Calculated properties

Calculations on a neutral In(Ga) center (site 1 of 2) in monoclinic AlGaInN3 (Cm) (36-atom simulation cell) with GGA-PBE yield a mean outward relaxation of the nearest neighbours around the defect of 0.150 Å and a largest displacement magnitude among host-lattice atoms of 0.160 Å.

With DFT-LDA, we obtain for the (100) surface of WTiO4 (I-4m2) (3.9 Å film) (remark: doubtful: it includes the strain energy of another functional's geometry) a specific surface energy of 1.2 J/m^2.

With GGA-PBE, we obtain for a Sb(Cd) center in orthorhombic HgCdSTe (Pmm2) (on 1 of 8 sublattice sites) an a-axis lattice constant of 4.549 Å, a b-axis lattice constant of 4.459 Å, a unit cell dimension c of 6.255 Å, a ⟨dNN⟩ (dopant site, 4-fold coordination) of 2.836 Å and a volume change per atom of 1.158 %.

With DFT-LDA, we obtain for a neutral H(i) center in rutile hafnium oxide (in the oxygen-rich limit, using a cell of 24 atoms) a defect formation energy of 2.0 eV.

Calculations on the (11-20) surface of rhombohedral Sb (R-3m) (17.5 Å film) with GGA-PBE yield a specific surface energy of 0.4 J/m^2.

With RPBE, we obtain for a neutral H(i) center in tetragonal sodium bifluoride (NaHF2) (I4/mcm) (supercell size: 32 atoms, reference: pure elements) (remark: doubtful: it includes the strain energy of another functional's geometry) a defect formation energy of 5.5 eV.

Calculations on a neutral Se(S) center (next to 3 Be and 1 Mg) in trigonal Mg2BeS2Se (P3m1) (24-atom simulation cell) with r²SCAN yield a mean outward relaxation of the nearest neighbours around the defect of 0.084 Å and a largest displacement magnitude among host-lattice atoms of 0.115 Å.

With GGA-PBE, we obtain for As substituting for Se in a sheet of GaSe (12.5% As) (remark: doubtful) a CBM depth below vacuum of 5.4 eV.

Calculations on Hg8Se3STe4 (P3m1) with DFT-LDA yield an E_mix (ref. Hg2SeTe and Hg2STe, both P3m1) of -0.382 meV per atom.

With rSCAN, we obtain for rhombohedral V2InTlO6 (R3) (remark: doubtful: it includes the strain energy of another functional's geometry) an E_mix (ref. InVO3 and TlVO3, both R-3) of -16.77 meV per atom.

Calculations on a sheet of rhombohedral Bi2MnTe4 (R-3m) (1-layer slab) with DFT-LDA yield a maximum site-projected spin moment of 4.563 μB.

With GGA-PBE, we obtain for a neutral V(Au) center (next to 9 Au and 3 Sn) in zeta′-SnAu5 (24-atom simulation cell) (remark: doubtful) a mean density of states in a window of roughly ±0.4 eV centred on EF of 0.304 states/eV per atom.

With GGA-PBE, we obtain for orthorhombic TiZrH2 (Pmmm) a mean density of states in a window of roughly ±0.4 eV centred on EF of 0.609 states/eV per atom.

With GGA-PBEsol, we obtain for a (101) film of ZnPd (thickness t ≈ 9 Å) a mean density of states in a window of roughly ±0.2 eV centred on EF of 0.327 states/eV per atom.

With PBE0@PBE, we obtain for a (010) film of Zn2MgS3 (around 12 Å thick, {110} surface in the parent cubic setting, substitutional Se on the outermost S sites) a CBM depth below vacuum of 2.6 eV.

Calculations on cubic palladium (Pd) (Fm-3m) with GGA-PBEsol yield an a-axis lattice constant of 3.872 Å. Experimentally, it has a = 3.89 Å (fcc, 298 K).

Calculations on ferroelectric lithium niobate with SevenNet-0 (machine-learned potential) yield a mean atomic volume of 11 Å^3/atom. Measurements on LiNbO3 (R3c) find a volume of 10.61 Å³/atom (293 K, diffraction).

Calculations on cubic In4AsP3 (P-43m) with GGA-PBE yield a calculated largest energy gap near the Fermi level of 0.212 eV and a calculated energy separation between the highest filled and lowest empty states of 0.212 eV.

Calculations on rhombohedral AlGa4In2Sb7 (R3m) with PET-MAD-S 1.6 (machine-learned potential) yield a c44 of 21.65 GPa, a Voigt-Reuss-Hill Poisson ratio ν_VRH of 0.271 and a Vickers hardness HV from an empirical formula of 3.758 GPa.

With GGA-PBEsol, we obtain for a (100) film of AlIn6 (thickness t ≈ 12 Å) a WF of 3.8 eV.

Calculations on the monoclinic Mo6W(110) surface (C2/m) (8.7 Å slab) with PET-OMat-S (machine-learned potential) yield a specific surface energy of 3.0 J/m^2.

Calculations on a Zn(Mg) center (8-fold site) in rhombohedral CdMg3Li4 (R-3m) (on 1 of 12 sublattice sites) with DFT-LDA yield a mean density of states in a window of roughly ±0.4 eV centred on EF of 0.361 states/eV per atom.

With MS2, we obtain for hexagonal dihafnium sulfide (Hf2S) (P63/mmc) a mean density of states in a window of roughly ±0.4 eV centred on EF of 0.397 states/eV per atom.

With PET-OMAD-S (machine-learned potential), we obtain for monoclinic NbTa5 (P2/m) a lowest zone-center optical phonon frequency (negative if imaginary) of 58.01 cm-1.